Simulation summary

Formula; Space group; measured; Functional; Remark; Formation energy [eV atom⁻¹]
LaLuSi2O7; C2; -; revTPSS; doubtful: it includes the strain energy of another functional's geometry; -3.24
Y3LuSi6N8O6; Cm; -; GGA-PBEsol; -; -2.21
Hf3CN2; #12; -; GGA-PBEsol; -; -1.72
Ag3Cu4Al3; #156; -; LAK; doubtful: it includes the strain energy of another functional's geometry; 0.06
HfCo2; #227; formation enthalpy -118 kJ/mol (by direct synthesis calorimetry); r²SCAN; doubtful; -0.31
LaAgTi2O6; #123; -; GGA-PBE; -; -2.74
Tl2Al2SSe3; #156; -; PBE+D3(BJ); -; -0.41
magnesium metastannate; #12; -; rSCAN; doubtful: it includes the strain energy of another functional's geometry; -2.30
CdIn; #221; -; PET-OMAD-S (machine-learned potential); -; 0.04
AlPSe3; #148; -; rev-vdW-DF2; -; -0.34
ZrSeTe; #160; -; LDA; doubtful: it includes the strain energy of another functional's geometry; -0.98
TaSb2VO10; Amm2; -; GGA-PBEsol; -; -1.86
AgCuIn; #8; -; PBE+D3; doubtful: it includes the strain energy of another functional's geometry; -0.03
Ba2ZrSnO6; #225; -; AM05; doubtful: it includes the strain energy of another functional's geometry; -2.73
LaYAl2O6; P4/mmm; -; LDA; -; -3.66
Pb2SnCd2S5; #160; -; TPSS; -; -0.53